First-principles data

MgHfF6 (Fm-3m) by HSE06 hybrid DFT → computed band-gap energy 9.73 eV
SnSiS4 (I-4) by revPBE0 → computed band-gap energy 4.20 eV
Sc₂GaAlN₄ (P4/mmm), at 2.5 GPa by HSE06 hybrid DFT → computed band-gap energy 1.61 eV
MgZn₅Te₆ (P3m1) by N12 → computed band-gap energy 1.28 eV
V₂ZnCu (P4mm), on the lattice of V2AuCu by MS2 → computed band-gap energy 0.00 eV
ordered Ta₀.₅Nb₀.₅ (Fd3̄m) by HSE06 hybrid DFT → computed band-gap energy 0.00 eV
CrSnS₂ (R3̄m) by DFT-LDA (remark: not the ground state) → computed band-gap energy 0.00 eV
SnSi₂ (P3m1) by r²SCAN0 → computed band-gap energy 1.53 eV
ordered BaS₀.₅Se₀.₅ (R3̄m) by revPBE0 → computed band-gap energy 3.72 eV
low-pressure Mg₃BN₃ by SOGGA → computed band-gap energy 1.23 eV
LuLaC2 (R-3m) by vdW-DF-C09 → computed band-gap energy 0.00 eV
GaAl₃N₂P₂ (Pm), +4.5% uniaxial strain along [001] by LDA (VWN) → computed band-gap energy 0.34 eV
ZnHg₂O₃ (Cc) by HSE06 hybrid DFT → computed band-gap energy 1.01 eV
MnGeO₃ (Pmma) by HSE06 hybrid DFT (remark: not the ground state; doubtful) → computed band-gap energy 0.81 eV
NaRhTe₂ (R3̄m) by GW (G0W0 from HSE06) → computed band-gap energy 1.27 eV
antifluorite Mg₂Ge (Fm3̄m) by HSE06 hybrid DFT → computed band-gap energy 0.53 eV; vs measured: band gap 0.57 eV (0 K, indirect)
CaMg₆Sc (P6̄m2), on the lattice of CaMg6Y by WC → computed band-gap energy 0.00 eV
Ca₆ZrSe₈ (Fm3̄m), +1.2% biaxial strain in the (111) plane by HISS → computed band-gap energy 2.91 eV
SrGa₂P₂ (P6₃/mmc) by r²SCANh → computed band-gap energy 0.77 eV
PtS (P42/mmc), at 9 GPa by HSEsol → computed band-gap energy 1.52 eV; vs measured: PtS (tetragonal, B17, P42/mmc) at ambient pressure: optical gap 0.8 eV (polycrystal)
W2Al2S7O (Imm2) by HSE06 hybrid DFT (remark: doubtful) → computed band-gap energy 0.26 eV
Ni3Sn-type LaAl3 (P63/mmc) by HSE06 hybrid DFT → computed band-gap energy 0.00 eV
MnAlF₅ (Immm), +2.4% biaxial strain in the (100) plane, other dimensions held by HSE06 hybrid DFT → computed band-gap energy 5.90 eV
beta-GaSe, +0.75% uniaxial strain along [1-100] by HSE06+D3 → computed band-gap energy 1.87 eV; vs measured: unstrained GaSe (hexagonal, P63/mmc): band gap 2.09 eV
BaZnMgTe3 (Cmcm) by DD-PBE0 → computed band-gap energy 1.00 eV
Ca₃SiO (Imma) by r²SCAN0 → computed band-gap energy 1.24 eV; vs measured: band gap 0.87 eV (powder, diffuse reflectance)
ordered Ga₀.₅Al₀.₅Sb (P2₁/m) by TPSSh → computed band-gap energy 0.59 eV
Ca₂Ge₄AsP₃ (Pm), +4.5% shear strain between [010] and [001] by HSE06 hybrid DFT → computed band-gap energy 0.00 eV
BeHg₄S₄Te (R3m) by HSEsol → computed band-gap energy 0.00 eV
HfSe₂ (R3̄m), at 1 GPa by sX-LDA → computed band-gap energy 0.51 eV; vs measured: HfSe2 (1T) at ambient pressure: band gap 1.1 eV (indirect)
V₅In (Cmmm), on the lattice of V5Al by HSE06 hybrid DFT → computed band-gap energy 0.00 eV
ordered As₂Se₁.₅Te₁.₅ (Cm), -3% biaxial strain in the (100) plane, other dimensions held by HSE06+D3(BJ) → computed band-gap energy 0.64 eV; vs measured: unstrained As2Se1.5Te1.5 (alloy, amorphous): optical gap 0.94 eV (optical absorption edge)